Calculated properties

| Crystal | Space group | Case | Method | Remark | Theoretical E<sub>g</sub> [eV] | observed |
|---|---|---|---|---|---|---|
| BeAlGaTe4 | P1 | 2 + 2 superlattice | DFT-HSE06 | - | 1.76 | - |
| CdBr<sub>2</sub> | - | two-dimensional crystal, double layer, interlayer rotation 180°, Br at the Cd top site | HSE06@PBE | - | 4.18 | - |
| cubic BaSrFeRuO<sub>6</sub> | F-43m | periodic 1/1 multilayer | DFT-PBEsol | not the ground state | 0.00 | - |
| In3AsSb2 | F222 | - | DFT-HSE06 | - | 0.00 | - |
| orthorhombic MgCuAgSnTe<sub>4</sub> | P222 | periodic 1/1 multilayer | v2-sregTM | - | 0.00 | - |
| zinc-blende ZnS | - | - | DD-PBE0 | - | 3.45 | band gap = 3.68 eV (cubic, 298 K) |
| B2 RuAl | Pm-3m | - | DFT-HSE06 | - | 0.00 | band gap = 0 eV (metallic, no gap) |
| monoclinic ordered Na<sub>0.5</sub>Li<sub>0.5</sub>TiS<sub>2</sub> | P2/m | periodic 1/1 multilayer | HISS | - | 0.00 | - |
| tetragonal Rh<sub>8</sub>CuNi | P4/mmm | periodic 1/1 multilayer | DFT-r2SCAN | - | 0.00 | - |
| cubic Y<sub>3</sub>ZnN | Pm-3m | - | r2SCAN-L | - | 0.00 | - |
| monoclinic ordered Sr<sub>0.5</sub>Ca<sub>0.5</sub>Pd<sub>2</sub>Al | P2<sub>1</sub>/m | periodic 2/2 multilayer | BEEF-vdW | - | 0.00 | - |
| TiNiSi-type MnCoGe | - | - | DFT-PBEsol | - | 0.00 | - |